crystal; symmetry; system; experiment; method; remark; result
Sc4PS3; Pm-3m, #221; -; -; r²SCAN; -; calculated band gap 0.00 eV
Fe3Pt3Sb2As; P-6, #174; lattice fixed to that of Fe3Ni3Sb2As; -; r²SCAN+rVV10; -; total magnetic moment per atom 0.85 μ_B/atom
La2Hf2O7; C2/m, #12; -; La2Hf2O7 (phase not stated): static permittivity 22 (298 K, 25 nm epitaxial film on Si(001), high frequency, approximate, C-V accumulation capacitance); GGA-PBEsol; -; static dielectric constant ε0 11.0
Cd6SSe2Te3; Pm; -; -; GGA-PBEsol; -; calculated direct gap Eg,dir 0.375 eV
ZnO; -; (10-10) biaxial strain, ε = -2%; unstrained ZnO (P63mc): highest zone-centre phonon 551.7 cm⁻¹ (single crystal, 10 K, inelastic neutron scattering); PBEsol+U; without LO-TO splitting; highest-frequency Γ mode without LO–TO splitting 565 cm-1
CaAgSeI; R-3m, #166; -; -; rVV10; -; "directionally averaged hole effective mass (harmonic mean) 0.825 mₑ; isotropic shear modulus μ (Hill approximation) 12.35 GPa; Hill Young's modulus EH 32.35 GPa; elastic constant C11 53.84 GPa; elastic constant C12 23.59 GPa"
Co4Rh; I4/m; +2% biaxial strain in the (001) plane; -; PBEsol+SOC; -; "DOS near EF (about ±0.2 eV) 1.287 states/eV per atom; maximum spin magnetic moment on a single atom 1.755 μB; magnitude of the largest atomic orbital magnetic moment 0.079 μB"
WMoTe4; P-6m2, #187; -; -; PBEsol+DMFT; -; "maximum long-time d-shell magnetic moment in the paramagnetic phase 0.047 μB; largest instantaneous d-shell moment m_inst 1.785 μB"
In2Ga4AlP7; Imm2; +2% uniaxial strain along [100]; -; HISS; -; calculated band gap 2.13 eV
Sc4AsSb3; Cmmm, #65; -; -; r²SCAN; -; DOS near EF (about ±0.2 eV) 0.139 states/eV per atom
MgHgTe2; I-42d, #122; -; -; EV93; doubtful; "average ε∞ 7.714; long-wavelength index of refraction (isotropic average) 2.777"
CaSe2; Cmcm, #63; -; -; HISS; doubtful; calculated direct gap Eg,dir 2.199 eV
Cu2PtIn; I4/mmm, #139; lattice fixed to that of Rh2PtIn; -; r²SCAN; -; "average nearest-neighbor distance ⟨dNN⟩ 2.774 Å; average distance from the Cu site to its 12 nearest neighbors 2.799 Å"
Ba4SeS5; Cm, #8; -; -; r²SCAN; -; volume 30.3 Å^3/atom
Hf4InAl; P-6m2; -; -; r²SCAN; -; room-temperature resistivity 59.8 micro-ohm cm
Li3Sn; Fm-3m, #225; external pressure of 3 GPa; -; r²SCAN; -; lowest optical-branch frequency at the BZ center (negative for an imaginary mode) 236.8 cm-1
Ca5Mg; P-62m, #189; -; -; mBEEF; -; calculated band gap 0.00 eV
BaMgB2O5; C2, #5; (100) biaxial strain, ε = -1%; -; HSE; -; "lattice constant a 6.414 Å; b-axis lattice constant 9.131 Å; unit-cell edge length c 4.068 Å; mass per unit volume 3.700 g/cm^3; average nearest-neighbor distance ⟨dNN⟩ 1.576 Å; minimum first-shell distance around Ba 2.707 Å"
HfSiO4; P21/m, #11; -; HfSiO4 (I41/amd): formation enthalpy -2050 kJ/mol, or -3.542 eV/atom (powder, 298 K, drop solution calorimetry); GGA-PBEsol; -; ΔHf -3.13 eV/atom
Ba3Lu4O9; R32; -; -; r²SCAN; without LO-TO splitting; highest-frequency Γ mode without LO–TO splitting 690 cm-1
Y2PdSn3; Cm, #8; lattice fixed to that of Ca2PdSn3; -; GGA-PBEsol; -; "free-carrier plasma energy averaged over all directions 2.918 eV; (ρλ)_avg over directions 23.33 10⁻¹⁶ Ω m²"
TaTiC2; Pmmn, #59; -; -; GGA-PBEsol; -; room-temperature resistivity 13.9 micro-ohm cm
Cs2K3NaH4Br2; Amm2; -; -; BEEF-vdW; -; ΔHf -0.77 eV/atom
LaPbO2Br; I4mm; -; -; MACE-MPA-0 (machine-learned potential); -; volume 22.6 Å^3/atom